DFT results

- Al4AsSe3 (No. 139): DFT (LDA) density of states N(E) averaged over approximately E_F ± 0.2 eV 0.309 states/eV per atom
- magnesium bismuth oxide (Mg2Bi2O7) (No. 12): HSEsol (remark: without LO-TO splitting) ω_max(Γ) 866 cm^-1
- Sr-Y-Al compound Sr3YAl8 (No. 156): DFT-PBEsol density of states N(E) averaged over approximately E_F ± 0.4 eV 0.546 states/eV per atom
- barium silicide (BaSi2) (No. 212), -2.4% biaxial strain in the (001) plane: DFT-r2SCAN volume 24.8 Å3/atom; vs experiment: unstrained BaSi2 (P-3m1): volume 25.20 Å³/atom (diffraction)